Computed values

We ran HSE06 on cubic KBaHgSb in No. 216 and found that its calculated direct gap E_g,dir is 1.597 eV and its hole effective mass m_h* harmonically averaged over directions is 0.400 m₀.
We ran PBEsol on the (001) surface of VOF in Pnma (10.3 Å film) and found that its calculated band gap is 0.00 eV.
When monoclinic BaH2Cu3V2O10 in No. 12 is calculated with GAM (remark: not the ground state), the largest on-site spin moment is 0.591 Bohr magnetons.
When the (1 1 0) face of tetragonal Ru4RhAl5 in No. 83 (slab thickness = 9.4 Å) is calculated with HISS, the calculated band gap is 0.00 eV.
When monoclinic PtNiCu2Al6 in No. 8 is calculated with r2SCAN, the density of states within about 0.4 eV of the Fermi energy is 0.208 states/eV per atom.
We ran r2SCAN on the (1 0 0) face of monoclinic MgGaAs in No. 5 (slab thickness = 14.8 Å) and found that its conduction band minimum below the vacuum level is 4.25 eV.
We ran r2SCAN on neutral antisite Sr on the La sublattice (Sr(La)) in rhombohedral SrLaPSe in No. 160 (28-atom simulation cell) and found that its mean outward NN displacement Δr around the defect is 0.073 Å and its greatest distance moved by any host atom is 0.090 Å.
When the (10-10) surface of Ti3Mo3Ge2Si in P-62m (18.1 Å film) is calculated with r²SCAN+SOC, the density of states within about 0.2 eV of the Fermi energy is 0.705 states/eV per atom.
When cubic K2SBr6 in No. 225 is calculated with HSE06, the ΔE_f is -0.84 eV/atom.
When Nb2NiAl3 in P63/mmc is calculated with r2SCAN (remark: doubtful: the average over energy may be far from the value at the Fermi level itself, and can even change the other way), the density of states within about 0.4 eV of the Fermi energy is 0.455 states/eV per atom.
We ran PBEsol on trigonal Sn3As2S6 in No. 147 and found that its G_Hill is 11.80 GPa, its polycrystalline Young's modulus (Hill) is 32.07 GPa, its elastic stiffness coefficient c11 is 50.72 GPa, its elastic stiffness coefficient c12 is 33.42 GPa, its elastic stiffness coefficient c13 is 27.83 GPa and its elastic stiffness coefficient c33 is 61.46 GPa.
When the (1 0 0) face of monoclinic PtPd8Zn2 in No. 12 (slab thickness = 6.7 Å) is calculated with r2SCAN, the average nearest-neighbor distance ⟨d_NN⟩ is 2.660 Å, the film thickness (nucleus to nucleus) is 5.913 Å and the smallest interatomic separation is 2.626 Å.
When orthorhombic B3AlNP3 in No. 38 is calculated with r2SCAN, the ΔE_f is -0.52 eV/atom.
When a neutral B interstitial in Ca3Pd2 in P4/mbm (30-atom cell) is calculated with r2SCAN, the density of states within about 0.4 eV of the Fermi energy is 0.460 states/eV per atom.
We ran HSE06 on a Co atom occupying an Ag lattice site (Co(Ag)) in 2H-silver aluminate (1 out of 8) and found that its M_tot per cell is 2 Bohr magnetons and its largest on-site spin moment is 2.053 Bohr magnetons.
When a Si atom occupying an O lattice site (Si(O)) in orthorhombic AgNCO in No. 63 (x_Si = 8.33%) is calculated with TASK, the M_tot per cell is 1.998 Bohr magnetons and the largest on-site spin moment is 0.362 Bohr magnetons.
When monoclinic MgMnF4 in No. 15 is calculated with r²SCAN+rVV10 (remark: doubtful), the hole effective mass m_h* harmonically averaged over directions is 4.798 m₀.
When monoclinic K4Si2As3P in No. 8 is calculated with r2SCAN, the volumetric mass density is 2.679 g cm⁻³, the average nearest-neighbor distance ⟨d_NN⟩ is 2.751 Å, the cell parameter a is 14.90 Å, the b lattice parameter is 6.289 Å, the c is 6.973 Å and the interaxial angle β in the conventional cell is 117.3 deg.
When a neutral Bi vacancy (V(Bi)) in hexagonal SrBi2O6 in No. 193 (36-atom supercell, elemental reference states) is calculated with optB86b-vdW (remark: doubtful: it includes the strain energy of another functional's geometry), the defect formation enthalpy ΔH_f is 10.70 eV.
We ran HISS on the (11-20) face of hexagonal BaCeN2 in No. 194 (slab thickness = 5.5 Å) and found that its calculated band gap is 1.16 eV.
We ran HSE06 on a neutral N vacancy (next to 1 Al and 5 Ta) in Ta2MoAlN2 in P4/nmm (48-atom cell, from the pure elements) (remark: doubtful: it includes the strain energy of another functional's geometry) and found that its defect formation enthalpy ΔH_f is 1.84 eV.
We ran MGGAC on trigonal Ga2TeSe in No. 156 and found that its calculated widest band gap in the vicinity of the Fermi level is 1.377 eV and its calculated E_LUMO − E_HOMO is 1.377 eV. When GaTe0.5Se0.5 (alloy, monoclinic, C2/m) is measured, the band gap is 1.8 eV (nanostructure, photoluminescence).
When the (110) surface of LaYGa2 in P4/mmm (5.1 Å film) is calculated with optPBE-vdW, the work function φ is 3.20 eV.
When a Ge atom occupying an Al lattice site (Ge(Al)) in rhombohedral CaAl2B2O7 in No. 155 (1 out of 8) is calculated with HISS, the calculated widest band gap in the vicinity of the Fermi level is 4.673 eV, the calculated E_LUMO − E_HOMO is 1.913 eV, the M_tot per cell is 1 Bohr magnetons and the largest on-site spin moment is 0.189 Bohr magnetons.
When the (11-20) face of rhombohedral KTlI2 in No. 166 (slab thickness = 4.9 Å) is calculated with HSE06, the calculated band gap is 4.26 eV.
When a Pb atom occupying an Al lattice site (Pb(Al)) in purple plague (AuAl2) (1 out of 16) is calculated with rSCAN (remark: doubtful: it includes the strain energy of another functional's geometry), the substitution energy is 1.65 eV.
When WSO2 in P4/mmm is calculated with r2SCAN, the volumetric mass density is 6.039 g cm⁻³, the average nearest-neighbor distance ⟨d_NN⟩ is 2.014 Å, the mean interatomic distance between oxygen and its 2 nearest neighbouring atoms is 1.895 Å and the mean interatomic distance between sulfur and its 2 nearest neighbouring atoms is 2.372 Å.
When a F atom occupying a N lattice site (F(N)) in rhombohedral Sr3MgN in No. 166 (1 out of 7) is calculated with SevenNet-l3i5 (machine-learned potential), the substitution energy is -4.85 eV.
When the (100) surface of AgSbS in Pnma (18.5 Å film) is calculated with r²SCAN+D3(BJ)-ATM, the E_vac − E_VBM is 4.79 eV.
When a Sb atom occupying a Cu lattice site (Sb(Cu)) in hexagonal Cu3Sn in No. 194 (1 out of 18) is calculated with MACE-MPA-0 (machine-learned potential), the substitution energy is 1.25 eV.
When the (101) surface of TaMoN in P4/nmm (5.7 Å film) is calculated with HSE06 (remark: doubtful: it includes the strain energy of another functional's geometry), the specific surface energy is 3.63 J/m^2.
We ran LDA on neutral antisite Ti on the Ga sublattice (Ti(Ga)) (next to 1 Hf and 8 Ti) in orthorhombic HfTi3Ga2 in No. 26 (24-atom supercell, elemental reference states) (remark: doubtful: it includes the strain energy of another functional's geometry) and found that its defect formation enthalpy ΔH_f is 1.72 eV.